Calculated properties

Within DFT-PBEsol, FeNi5 in #65 is found to have a total magnetic moment per atom of 1.0 μB/atom.
Ti2SiMoC4 in C2/m was studied in DFT (r2SCAN), where its avg. NN distance at the Si site (6 neighbors) equals 2.061 angstrom.
scheelite-type NaO4I was studied in DFT-PBEsol, where its static dielectric constant κ equals 9. Measurements on NaO4I (I41/a) find a static permittivity of 6.3 (scheelite structure, polycrystal, 298 K).
Within DFT-PBEsol, Ti5Pt in #12 is found to have an average distance from the Ti site to the atoms in its nearest-neighbour shell of 2.909 angstrom.
brookite TiO2 in Pbca (+5.4% shear strain between [001] and [100]) was studied in optPBE-vdW, where its directionally averaged hole effective mass (harmonic mean) equals 1.564 m_e. Measurements on unstrained TiO2 (anatase, I41/amd) find a hole mass of 0.8 m_e (298 K).
Ti3Te in Pm-3n (+1% uniaxial strain along [001]) was studied in PET-MAD-S 1.6 (machine-learned potential), where its mean atomic volume equals 17 Å³ per atom.
BaSrIrMg in #160 (-1.2% biaxial strain in the (0001) plane) was studied in DFT-PBEsol, where its mean atomic volume equals 35 Å³ per atom.
Ti3Ru2Ga3 in #189 was studied in DFT (r2SCAN), where its density of states within about 0.2 eV of the Fermi energy equals 0.655 states/eV per atom.
Within MACE-MPA-0 (machine-learned potential), Hg2Cd2S3Se in #123 is found to have a mean atomic volume of 22 Å³ per atom.
Within DFT (r2SCAN), Sc5As4Se in #87 is found to have a mean atomic volume of 21 Å³ per atom.
Ag2CoSiTe4 in I-42m was studied in DFT (r2SCAN), where its density of states within about 0.2 eV of the Fermi energy equals 0.210 states/eV per atom, its spin polarisation of the electronic states near the Fermi level equals -88.86 % and its largest single-site spin moment (m_max) equals 2.303 Bohr magnetons.
MgSc2SiSe6 in #148 was studied in DFT (r2SCAN) (remark: doubtful), where its average electron effective mass equals 1.35 m_e.
Within hybrid DFT (HSE06), L10 NiFe in P4/mmm (+3.38% shear strain between [100] and [001]) is found to have a total magnetic moment per atom of 1.8 μB/atom. In the lab, unstrained NiFe (alloy, Fm-3m) shows a saturation moment per atom of 1.64 μB (magnetic induction).
C9H7P3 in P-1 (-1% biaxial strain in the (001) plane) was studied in SCAN+rVV10, where its computed E_g equals 1.4 eV.
Within DFT (r2SCAN), Mg2Sc2Li in I4/mmm (+1% biaxial strain in the (100) plane) (remark: doubtful: the average over energy may be far from the value at the Fermi level itself, and can even change the other way) is found to have a density of states within about 0.2 eV of the Fermi energy of 0.894 states/eV per atom.
Within WC, LuF3 in #221 (+2.4% uniaxial strain along [001], other dimensions held) is found to have an E(ε) − E(0) of 7.197 meV atom⁻¹ and a stress along the uniaxial loading direction (positive for tension) of 4.941 GPa.
Ba2PtNi3 in #166 was studied in DFT-PBEsol, where its mean atomic volume equals 18 Å³ per atom.
Mg4Pt3Hg in #123 was studied in PET-OMat-S (machine-learned potential), where its enthalpy of formation equals -0.7 eV atom⁻¹.
Within DFT (r2SCAN), Au3Cu in Pm-3m (-1% biaxial strain in the (111) plane) is found to have a unit-cell parameter a of 4.005 angstrom, a D_calc of 16.92 g/cc, a mean nearest-neighbor separation of 2.810 angstrom, a shortest Cu–X distance (X in the first shell) of 2.810 angstrom, a first-shell Cu bond distance (max.) of 2.854 angstrom and an out-of-plane strain ε_⊥ for the (111) orientation of 1.357 %. Experimentally, unstrained Au3Cu (cubic, ordered, Pm-3m) has a = 3.98 Å.
Within rev-vdW-DF2, γ-GaSe in R3m is found to have an average electron effective mass of 0.10 m_e. When GaSe (phase not stated) is measured, the electron mass is 1.6 m_e (along c, indirect-gap conduction band minimum).
Within DFT (r2SCAN), NbW4Mo5 in #123 (+2% uniaxial strain along [001]) (remark: doubtful) is found to have an E(ε) − E(0) of 8.445 meV atom⁻¹.
Within hybrid DFT (HSE06), Ru2Co5Ni in #139 (remark: doubtful: the cell isn't fully relaxed) is found to have an enthalpy of formation of 0.0 eV atom⁻¹.
Within r2SCAN+rVV10, TaNbRu3Co3 in #115 (remark: doubtful: it includes the strain energy of another functional's geometry) is found to have an enthalpy of formation of -0.1 eV atom⁻¹.
Within DFT (LDA), Sc3Cu4 in #139 is found to have a computed E_g of 0.0 eV.
Within hybrid DFT (HSE06), Cr3Co in #223 (remark: doubtful) is found to have a mean atomic volume of 11 Å³ per atom.
Within rev-vdW-DF2, Ca2CrI6 in P-31m (at 1 GPa) is found to have a mean atomic volume of 35 Å³ per atom.
Within DFT-PBEsol, Sr2Rh2Fe in #71 (remark: not the ground state) is found to have an enthalpy of formation of 0.0 eV atom⁻¹.
K4CdCl6 in R-3c (-3% biaxial strain in the (0001) plane) was studied in hybrid DFT (HSE06), where its computed minimum vertical band gap equals 5.568 eV, its E(ε) − E(0) equals 6.620 meV atom⁻¹ and its mean in-plane stress (negative in compression) equals -1.145 GPa.
Sc3AlN4 in #10 was studied in DFT-PBEsol, where its enthalpy of formation equals -1.8 eV atom⁻¹.
In7GaSb8 in #115 (+0.8% uniaxial strain along [110]) was studied in DFT-PBEsol, where its mean atomic volume equals 34 Å³ per atom.
Pb6Hg2TeSSe6 in #107 was studied in DFT-PBEsol, where its enthalpy of formation equals -0.4 eV atom⁻¹.
Cs2AgBiCl6 in P4/mmm (P4/mmm order with 33% unlike pairs) was studied in DFT-PBEsol, where its D_calc equals 4.225 g/cc and its mean nearest-neighbor separation equals 2.829 angstrom.